Calculated properties

crystal & symmetry & case & experiment & functional & heat of formation [eV atom⁻¹] \\
\hline
Li4Cu2SbAsS8 & P-4 & - & - & r2SCAN & -0.74 \\
filled skutterudite EuPt$_{4}$Ge$_{12}$ & - & - & - & r2SCAN & -0.37 \\
trigonal NaIrSeS & #156 & - & - & r2SCAN+rVV10 & -0.78 \\
rhombohedral Sc$_{2}$Fe$_{3}$Ir & #166 & - & - & r2SCAN & -0.48 \\
cubic Sr$_{3}$SbBr$_{3}$ & #221 & - & - & r2SCAN & -2.04 \\
Pa1 Pd6 Sn1 & Fm-3m, no. 225 & - & - & r2SCAN & -0.62 \\
trigonal Ti$_{2}$Au$_{2}$N & #164 & - & - & r2SCAN & -0.99 \\
orthorhombic Ba$_{2}$MgTeS$_{2}$ & #62 & - & - & r2SCAN+rVV10 & -2.03 \\
tetragonal AgCd$_{2}$AlTe$_{4}$ & #82 & - & - & HSE06+D3 & -0.42 \\
hexagonal Pr$_{4}$Ru$_{3}$Rh$_{12}$Hg$_{9}$B$_{8}$ & #189 & - & - & r2SCAN & -0.48 \\
monoclinic Sr$_{3}$HgIn$_{8}$I$_{32}$ & #12 & - & - & optB86b-vdW & -0.68 \\
triclinic CuFe$_{2}$Mo$_{3}$O$_{12}$ & #2 & - & - & r2SCAN+U & -1.73 \\
tetragonal Zr$_{4}$GeSi & #124 & - & - & r2SCAN & -0.82 \\
rhombohedral Nb$_{4}$C$_{2}$SeCl$_{2}$ & #160 & - & - & optB86b-vdW & -0.97 \\
rhombohedral Li$_{6}$LaSb$_{2}$As & #160 & - & - & r2SCAN+rVV10 & -0.94 \\
RuOsTe4 & P2/m & - & - & r2SCAN+rVV10 & -0.28 \\
cubic TlBi$_{12}$O$_{20}$ & #197 & - & - & r2SCAN & -1.20 \\
orthorhombic CdZnAsCl & #33 & - & - & r2SCAN & -0.61 \\
monoclinic Y$_{4}$Zr$_{3}$Ta$_{4}$C$_{8}$ & #12 & - & - & r2SCAN & -0.66 \\
hexachlorobenzene (C$_{6}$Cl$_{6}$) & - & - & formation enthalpy = -127.6 kJ/mol (298 K, quoted from CRC Handbook) & r2SCAN+rVV10 & -0.13 \\
monoclinic Ag$_{2}$Te & #9 & spin polarization neglected & Ag2Te (orthorhombic): formation enthalpy = -36 kJ/mol, or -0.124 eV/atom (298 K) & r2SCAN+rVV10 & -0.03 \\
trigonal Mg$_{3}$B$_{14}$C$_{6}$N$_{8}$ & #147 & - & - & r2SCANh & -0.72 \\
hexagonal Sr$_{4}$Ag$_{3}$As$_{4}$ & #194 & - & - & r2SCAN & -0.95 \\
triclinic Nd$_{15}$Bi$_{2}$O$_{4}$(AsO$_{4}$)$_{15}$ & #1 & - & - & r2SCAN & -2.45 \\